DFT results

Task: estimate the r²SCAN result for BaSrAu4 (space group Immm).
Answer: volume 26.9 A^3/atom

Q: What does r2SCAN+U give for monoclinic TiF₃ (space group #15)?
A: The volume is 13.8 A^3/atom.
In experiments on TiF3 (R-3c), the volume is 14.53 Å³/atom (diffraction).

Task: estimate the r²SCAN result for orthorhombic NiRh₄Zn₃ (space group #47).
Answer: volume 13.1 A^3/atom

Task: estimate the r²SCAN result for ScMoB4 (space group P6/mmm).
Answer: volume 9.2 A^3/atom

Task: estimate the r²SCAN result for Sc5Cu4Ga (space group P4/mmm).
Answer: volume 17.3 A^3/atom

Q: What does r²SCAN give for rhombohedral Ba₂SrU₃N₈ (space group #160)?
A: The volume is 19.1 A^3/atom.

Q: What does r²SCAN give for orthorhombic La₁₀ZnSi₅ (space group #42)?
A: The volume is 28.5 A^3/atom.

Task: estimate the r²SCAN result for ScMg3Zn8 (space group P3m1).
Answer: volume 16.1 A^3/atom

Task: estimate the r²SCAN result for trigonal CaAg₈Bi₃ (space group #156).
Answer: volume 21.7 A^3/atom

Q: What does r²SCAN give for rhombohedral Ni₆PdPt₁₂ (space group #148)?
A: The volume is 14.0 A^3/atom.

Q: What does r²SCAN give for tetragonal Ir₅BeGa₄ (space group #123)?
A: The volume is 13.2 A^3/atom.

Task: estimate the r²SCAN result for trigonal YbGeTeO₆ (space group #149).
Answer: volume 12.5 A^3/atom

Task: estimate the r²SCAN result for orthorhombic Rh₅PtZn₆ (space group #65).
Answer: volume 13.4 A^3/atom

Task: estimate the r²SCAN result for SrLa12Co6 (space group Im-3).
Answer: volume 29.5 A^3/atom

Task: estimate the r²SCAN result for orthorhombic ScHf₂Cu₄Ge₄ (space group #71).
Answer: volume 15.5 A^3/atom

Q: What does r²SCAN give for CsCl-type LuZn?
A: The volume is 20.7 A^3/atom.
In experiments on it, the volume is 21.27 Å³/atom (diffraction).

Task: estimate the r²SCAN result for orthorhombic Hf₂RuIr (space group #63).
Answer: volume 17.5 A^3/atom

Q: What does r²SCAN give for tetragonal Mg₂MnReN₄ (space group #121)?
A: The volume is 12.7 A^3/atom.

Q: What does r2SCAN+rVV10 give for monoclinic C₁₂H₁₂N₂S₂ (space group #4)?
A: The volume is 10.2 A^3/atom.

Q: What does r²SCAN give for cubic Ta₆NbGa (space group #200)?
A: The volume is 17.8 A^3/atom.

Q: What does r²SCAN give for orthorhombic MnPd₈Al₂ (space group #71)?
A: The volume is 15.0 A^3/atom.

Task: estimate the r²SCAN result for orthorhombic NbRhIn (space group #71).
Answer: volume 17.1 A^3/atom

Q: What does r²SCAN give for Ca8CuAu2 (space group Cm)?
A: The volume is 32.4 A^3/atom.

Task: estimate the r2SCAN+rVV10 result for monoclinic Rb₂La₂PaSe₆ (space group #12).
Answer: volume 35.7 A^3/atom